{"formula": "CdGa2S4", "sg": "Fd-3m", "case": "-2.4% uniaxial strain along [001]", "xc": "r²SCAN", "cell volume per atom [A^3/atom]": 20, "experimental value": "unstrained CdGa2S4 (I-4): volume = 22.37 Å³/atom (diffraction)"}
{"formula": "antiperovskite CdNNi3", "xc": "GGA-PBE", "unit cell dimension a [angstrom]": 3.861, "density [g/cm^3]": 8.728, "average nearest-neighbor distance [angstrom]": 2.090, "experimental value": "a = 3.852 Å (powder)"}
{"formula": "BiHfKLaO6", "sg": "No. 216", "xc": "PBE+U", "D(E) averaged from about 0.2 eV below to about 0.2 eV above E_F [states/eV per atom]": 0.223}
{"formula": "C2GeSn3", "sg": "No. 186", "case": "+3% biaxial strain in the (11-20) plane", "xc": "GGA-PBEsol", "calculated energy gap [eV]": 0.0}